Task: estimate the r²SCAN+D3(BJ) result for trigonal Pt3TeS3Se2 (P3m1).
Answer: volume 20 Å³ per atom

Q: What does DFT (LDA) give for monoclinic C12H12S4 (P21/c) (under 2 GPa)?
A: The computed smallest direct gap is 0.934 eV.

Task: estimate the PBEsol+D3 result for tetragonal Rb2GeClBr5 (I4mm) (remark: doubtful).
Answer: hole mass (harmonic mean over directions) 1.225 m_e

Q: What does DFT-PBEsol give for InAlN2 (P3m1)?
A: The lowest optical phonon at the zone centre (negative if imaginary) is 66.38 cm⁻¹.

Q: What does DFT-r2SCAN give for hexagonal Mg4Pd2GaAl intermetallic (P-6)?
A: The density is 4.720 g/cm³, the mean distance to the nearest neighbour is 2.689 Å, the lattice constant a is 7.593 Å and the lattice constant c is 8.600 Å.

Task: estimate the DFT-r2SCAN result for β-barium borate (uniaxial strain ε = -1% along [0001]).
Answer: volume 14 Å³ per atom
When unstrained BaB2O4 (R3c) is measured, the volume is 13.73 Å³/atom (293 K, diffraction).

Q: What does GFN1-xTB (tight binding) give for NbRu8 (I4/mmm)?
A: The volume is 14 Å³ per atom.

Q: What does MACE-MPA-0 (machine-learned potential) give for orthorhombic HfTa4Mo intermetallic (Amm2)?
A: The volume is 18 Å³ per atom.

Q: What does rVV10 give for CuAl2-type iron digermanide (uniaxial strain ε = +3% along [100]) (remark: doubtful: the average over energy may be far from the value at the Fermi level itself, and can even change the other way)?
A: The density of states within about 0.2 eV of the Fermi level is 0.485 states/eV per atom.

Task: estimate the DFT-HSE06 result for MnPtBi2O8 (Cmmm).
Answer: largest spin moment on one atom 3.277 μB

Q: What does DFT-r2SCAN give for orthorhombic copper magnesium selenide (CuMgSe2) (Cmc21)?
A: The computed band gap is 0.0 eV.

Task: estimate the MS0 result for trigonal TaPt3S3Se5 (P3m1) (remark: doubtful: it includes the strain energy of another functional's geometry).
Answer: formation energy -0.4 eV per atom

Q: What does TASK give for triclinic C10H18Br2N4S2Sn (P-1) (under 2 GPa)?
A: The computed smallest direct gap is 4.269 eV.

Task: estimate the DFT (LDA) result for tetragonal Nb2Pd3Ag intermetallic (P4mm) (at the lattice parameters of Hf2Pd3Ag).
Answer: density of states within about 0.2 eV of the Fermi level 0.773 states/eV per atom

Q: What does GW (G0W0@HSE06) give for trigonal B6NP4As (P3m1)?
A: The computed smallest direct gap is 1.467 eV.

Task: estimate the rVV10 result for hexagonal molybdenum vanadium sulfide (Mo3VS8) (P63/mmc).
Answer: volume 18 Å³ per atom

Q: What does DFT-HSE06 give for tetragonal lead hafnium titanium oxide (Pb2HfTiO6) (I4/mmm)?
A: The computed band gap is 3.6 eV.

Task: estimate the DFT-r2SCAN result for Rh (Im-3m) (remark: doubtful).
Answer: magnetic moment 0.8 μB per atom

Q: What does r²SCAN+rVV10+SOC give for tetragonal beryllium mercury zinc telluride (BeHg2ZnTe4) (P-4m2)?
A: The electron effective mass is 0.07 electron masses.

Task: estimate the GW (G0W0@r²SCAN) result for trigonal magnesium mercury zinc sulfide (MgHg4Zn3S8) (P3m1).
Answer: computed band gap 1.4 eV

Q: What does EAM (force field) give for Fe2Pd3Pt2Ni (Amm2) (-1.5% uniaxial strain along [010])?
A: The volume is 13 Å³ per atom.

Q: What does r²SCAN0 give for tetragonal ordered NaBr0.5I0.5 (P4/mmm)?
A: The computed smallest direct gap is 6.076 eV.

Task: estimate the PET-OMat-S (machine-learned potential) result for CoAu3Ni3 (Imm2) (remark: without LO-TO splitting).
Answer: highest zone-center phonon 252 cm⁻¹

Task: estimate the MACE-MPA-0 (machine-learned potential) result for trigonal Sc2GeTe (P-3m1).
Answer: transverse speed of sound in a polycrystal 2.475 km/s and elastic Debye temperature 286.3 K

Q: What does r²SCAN+D3(BJ) give for triclinic C10H24Cu2N4O8 (P-1) (under 0.5 GPa) (remark: not the ground state)?
A: The largest spin moment on one atom is 0.639 μB.

Q: What does r²SCAN+D3(BJ) give for monoclinic C20F18 (C2)?
A: The volume is 11 Å³ per atom.

Q: What does vdW-DF-cx give for tetragonal Fe4Pt3Ni intermetallic (I4/mmm)?
A: The density of states within about 0.2 eV of the Fermi level is 0.630 states/eV per atom, the spin polarisation near the Fermi level is -44.23 % and the largest spin moment on one atom is 2.765 μB.

Q: What does DFT-r2SCAN give for orthorhombic Ta5Fe intermetallic (Cmmm) (ISPIN = 1)?
A: The volume is 17 Å³ per atom.

Q: What does DFT-PBEsol give for Zr4RuRh (P4/mmm)?
A: The density of states within about 0.2 eV of the Fermi level is 0.792 states/eV per atom.

Q: What does DFT (LDA) give for trigonal magnesium cadmium zinc oxide (MgCdZn4O6) (P3) (remark: doubtful: it includes the strain energy of another functional's geometry)?
A: The formation energy is -1.9 eV per atom.

Q: What does DFT-HSE06 give for HfNbTaTiC4 (P-1) (-2.4% biaxial strain in the (100) plane, other dimensions held)?
A: The computed band gap is 0.0 eV.

Q: What does DFT-r2SCAN give for Rb4HfSe4 (I-42m) (+2.25% biaxial strain in the (001) plane)?
A: The energy relative to the unstrained cell is 3.687 meV/atom and the mean in-plane stress, positive in tension is 0.531 GPa.